Calculated properties

Within HSE06 hybrid DFT, monoclinic Ba3Rh2Bi4 in C2/m is found to have a calculated band gap of 0.0 eV.
orthorhombic CoNiRh in Imm2 was studied in HSE06 hybrid DFT, where its calculated band gap equals 0.0 eV.
FeNi6Cu in P4/mmm was studied in r2SCAN meta-GGA, where its calculated band gap equals 0.0 eV.
Within r2SCAN meta-GGA, monoclinic V3Mo8 in C2/m is found to have a calculated band gap of 0.0 eV.
Within HSE06 hybrid DFT, monoclinic MgGe2O5 in C2/c is found to have a calculated band gap of 4.4 eV.
monoclinic Ba2CuZnMn2F14 in C2/c was studied in r2SCAN+U, where its calculated band gap equals 1.9 eV.
cubic Sm3Au3Bi4 in I-43d was studied in r2SCAN+rVV10 (remark: 4f levels left out), where its calculated band gap equals 0.6 eV.
As measured, Ca3N2 (α, anti-bixbyite, Ia-3) has a band gap of 1.55 eV. Within r2SCAN meta-GGA, Ca3N2 in P-3m1 is found to have a calculated band gap of 2.2 eV.
BaCu2Te2 in Fddd was studied in HSE06 hybrid DFT, where its calculated band gap equals 1.4 eV.
Within GW (G0W0 from r2SCAN), Al7BN8 in Cm is found to have a calculated band gap of 5.8 eV.
tetragonal SrCrCoP2 in I-4m2 was studied in r2SCAN meta-GGA, where its calculated band gap equals 0.0 eV.
monoclinic Am3NbO6 in P21/c was studied in HSE06 hybrid DFT, where its calculated band gap equals 1.0 eV.
Within r2SCAN+rVV10, C2H8Br2CdN4S2 in Pnma is found to have a calculated band gap of 3.6 eV.
monoclinic LaCeTh2N4 in P2/m was studied in r2SCAN meta-GGA, where its calculated band gap equals 0.0 eV.
triclinic In2F3 in P-1 was studied in r2SCAN meta-GGA, where its calculated band gap equals 0.5 eV.
As measured, YVO4 (zircon, I41/amd) has a band gap of 3.8 eV (single crystal, optical absorption and reflectance). scheelite-type YVO4 was studied in GW (G0W0 from r2SCAN), where its calculated band gap equals 4.8 eV.